First-principles data

Within LDA, Pd2Te2SeS (Pm) is found to have a DOS within ~0.2 eV of EF of 0.456 states/eV per atom.

CsTlO2 (R-3m) ((0001) plane strained biaxially by -2.25%) was studied in mTASK, where its calculated band gap equals 2.11 eV.

PtZn2Cu4 (I4/mmm) was studied in PBEsol (remark: without LO-TO splitting), where its maximum zone-center phonon frequency (no LO-TO splitting) equals 275 cm^-1.

Within optB86b-vdW+SOC, FrOsF6 (R-3m) is found to have a net magnetization of 0.35 μB per atom.

Ga2Al2N3As (P3m1) (P = 20 GPa) was studied in HSE06 (remark: without LO-TO splitting), where its maximum zone-center phonon frequency (no LO-TO splitting) equals 785 cm^-1.

Within r²SCAN+D4, BaCaS2 (R-3m) is found to have a one-third of the trace of the high-frequency dielectric tensor of 4.572, an orientationally averaged refractive index in the long-wavelength limit of 2.138 and a birefringence n∥ − n⊥ relative to the optic axis of 0.017.

Rb2Ag2ThS4 (C2/m) was studied in r2SCAN (remark: without LO-TO splitting), where its maximum zone-center phonon frequency (no LO-TO splitting) equals 283 cm^-1.

Within LDA, NiAs-type ScTe (P63/mmc) (-1.5% uniaxial strain along [11-20]) is found to have a lowest zone-center optical phonon frequency (negative if imaginary) of 124.7 cm^-1.

Hg5SSeTe3 (R3m) was studied in Stillinger-Weber (force field), where its cell volume per atom equals 30.6 Å^3/atom.

Ca3SiO (Imma) (-1.2% uniaxial strain along [010]) was studied in PBEsol (remark: without LO-TO splitting), where its maximum zone-center phonon frequency (no LO-TO splitting) equals 409 cm^-1.

Within PBEsol, Y4SbP2Se (P2/m) is found to have a cell volume per atom of 23.9 Å^3/atom.

NbOClBr2 (C2) (uniaxial [100] strain of -2.4%, laterally clamped) was studied in HSE06+D3(BJ), where its calculated band gap equals 3.18 eV.

Within PBEsol, CaMg2Sb2 (P-3m1) ((0001) plane strained biaxially by +2%) is found to have a directionally averaged hole effective mass (harmonic mean) of 0.194 mₑ, a strain energy Es of 6.370 meV per atom and a mean in-plane stress σ∥ (positive = tensile) of 1.795 GPa.

GeSiO4 (Cmmm) was studied in DD-PBE0, where its calculated band gap equals 6.10 eV.

CdGa4Sb4Te (R3m) (using the CdGa4Sb4Se cell parameters) was studied in r2SCAN, where its calculated minimum direct band gap equals 0.525 eV. When unstrained CdGa4Sb4Te (alloy, F-43m) is measured, the band gap is 0.8 eV (300 K, handbook value).

Ba4ZnAl (P4/mmm) was studied in PBEsol, where its cell volume per atom equals 41.2 Å^3/atom.

Within HSE06, BaGaAlSe4 (P4/nbm) (+1.5% biaxial strain in (001), no Poisson relaxation) is found to have a calculated band gap of 2.92 eV.

VIr (Cmcm) was studied in PET-OMat-S (machine-learned potential), where its cell volume per atom equals 13.9 Å^3/atom. When VIr (P4/mmm) is measured, the volume is 13.79 Å³/atom (diffraction).

CoAgSn4 (P4/mmm) was studied in MACE-MPA-0 (machine-learned potential), where its lowest zone-center optical phonon frequency (negative if imaginary) equals 45.22 cm^-1.

Pt5InP (P4/mmm) (using the Pt5AlP cell parameters) was studied in OFR2, where its DOS within ~0.2 eV of EF equals 0.159 states/eV per atom.

Within rVV10, LuHCl (R-3m) is found to have a cell volume per atom of 17.2 Å^3/atom.

Within GLLB-SC, BaSr2Sb2 (P-3m1) is found to have an electron effective mass of 0.41 mₑ.

HfPt2Cu (I4/mmm) was studied in HISS, where its DOS within ~0.2 eV of EF equals 0.291 states/eV per atom and its average band velocity magnitude at EF equals 7.409 10⁵ m/s.

Within r²SCAN+rVV10, LiZnSbO4 (I-4) is found to have an electron effective mass of 0.40 mₑ.